With PBE, we obtain for NiPdRh4S8 [F-43m, #216] (biaxially strained by -1.2% in the (001) plane) a crystallographic density Dx of 5.857 g/cm^3, a mean nearest-neighbour (NN) spacing of 2.295 Å, a shortest Rh–neighbor distance in the first coordination shell of 2.360 Å, a longest Rh–neighbour distance in the first coordination sphere of 2.400 Å and an out-of-plane strain normal to (001) of 1.421 %.
Calculations on BaAl2TiO6 [P4/mmm, #123] with PBEsol yield a crystallographic density Dx of 5.413 g/cm^3, a mean nearest-neighbour (NN) spacing of 1.982 Å, a length of lattice vector a of 3.729 Å, a c-axis lattice parameter of 7.391 Å and a ⟨d⟩ from the Ti site to its 12 NNs of 2.494 Å.
With PBEsol, we obtain for ZnSn [Pbca, #61] a crystallographic density Dx of 6.748 g/cm^3, a mean nearest-neighbour (NN) spacing of 2.637 Å, a length of lattice vector a of 4.743 Å, a b-axis length of 8.136 Å, a c-axis lattice parameter of 9.392 Å and a ⟨d⟩ from the Sn site to its 5 NNs of 2.795 Å.
Calculations on AuAgSc2 [Fm-3m] with PBE yield a crystallographic density Dx of 8.210 g/cm^3, a mean nearest-neighbour (NN) spacing of 2.960 Å, a length of lattice vector a of 6.835 Å and a ⟨d⟩ from the Sc site to its 8 NNs of 2.960 Å.
Calculations on Na4Mn4PAs3 [Pmm2, #25] (ferromagnetic (100) planes stacked antiferromagnetically) with PBEsol yield a crystallographic density Dx of 4.247 g/cm^3 and a mean nearest-neighbour (NN) spacing of 2.613 Å.
With PBE+D3(BJ), we obtain for VMoS3Se [P3m1, #156] a crystallographic density Dx of 5.075 g/cm^3, a mean nearest-neighbour (NN) spacing of 2.389 Å, a length of lattice vector a of 3.176 Å, a c-axis lattice parameter of 12.07 Å and a ⟨d⟩ from the V site to its 6 NNs of 2.400 Å.
With PBEsol, we obtain for Fe3NiN [Pm-3m] (+0.75% uniaxial strain along [110]) a crystallographic density Dx of 7.667 g/cm^3, a mean nearest-neighbour (NN) spacing of 2.018 Å, a shortest Ni–neighbor distance in the first coordination shell of 2.628 Å, a longest Ni–neighbour distance in the first coordination sphere of 2.657 Å and a strain averaged over the two transverse directions of -0.247 %.
With r2SCAN, we obtain for Sr2GaSbO6 [Fm-3m, #225] a crystallographic density Dx of 6.265 g/cm^3, a mean nearest-neighbour (NN) spacing of 2.134 Å, a length of lattice vector a of 7.887 Å and a ⟨d⟩ from the Ga site to its 6 NNs of 1.974 Å. In experiments on it, a = 7.892 Å (cubic). In experiments on Sr2GaSbO6 (tetragonal, I4/m), the density is 6.22 g/cm³.
With PBE, we obtain for ordered Rb0.6Na0.4Br [I4/mmm, #139] a crystallographic density Dx of 3.088 g/cm^3, a mean nearest-neighbour (NN) spacing of 3.222 Å, a length of lattice vector a of 4.773 Å, a c-axis lattice parameter of 33.13 Å and a ⟨d⟩ from the Rb site to its 6 NNs of 3.388 Å.
Calculations on elpasolite Rb2KGaF6 with PBEsol yield a crystallographic density Dx of 3.815 g/cm^3 and a length of lattice vector a of 8.817 Å. Experiment gives it a = 8.807 Å (cubic Fm-3m).
Calculations on Ge2Al2O5 [P-3m1, #164] with r2SCAN+rVV10 yield a crystallographic density Dx of 4.734 g/cm^3, a mean nearest-neighbour (NN) spacing of 2.051 Å, a length of lattice vector a of 2.954 Å, a c-axis lattice parameter of 12.96 Å and a ⟨d⟩ from the Al site to its 3 NNs of 1.822 Å.
Calculations on ZrWCu6 [Pmm2] with PBE yield a crystallographic density Dx of 9.911 g/cm^3, a mean nearest-neighbour (NN) spacing of 2.578 Å, a length of lattice vector a of 4.323 Å, a b-axis length of 5.726 Å, a c-axis lattice parameter of 4.442 Å and a ⟨d⟩ from the W site to its 12 NNs of 2.656 Å.
With PBEsol, we obtain for ScInTe2H2 [Pmm2] a crystallographic density Dx of 6.171 g/cm^3, a length of lattice vector a of 3.498 Å, a b-axis length of 4.001 Å and a c-axis lattice parameter of 8.017 Å.
Calculations on SrCo2As2 [I4/mmm, #139] with PBE yield a crystallographic density Dx of 6.419 g/cm^3, a mean nearest-neighbour (NN) spacing of 2.520 Å, a length of lattice vector a of 3.979 Å, a c-axis lattice parameter of 11.61 Å and a ⟨d⟩ from the Co site to its 4 NNs of 2.329 Å. As measured, it has a = 3.947, c = 11.773 Å (ThCr2Si2-type body-centred tetragonal, diffraction).
With PBEsol, we obtain for In4CN3 [Pm-3m, #221] a crystallographic density Dx of 8.321 g/cm^3, a mean nearest-neighbour (NN) spacing of 2.339 Å, a length of lattice vector a of 4.679 Å and a ⟨d⟩ from the In site to its 6 NNs of 2.339 Å.
Calculations on MnIr6Ni5 [P4/mmm, #123] with PBE yield a crystallographic density Dx of 16.25 g/cm^3, a mean nearest-neighbour (NN) spacing of 2.597 Å, a length of lattice vector a of 2.666 Å, a c-axis lattice parameter of 21.59 Å and a ⟨d⟩ from the Ir site to its 12 NNs of 2.626 Å.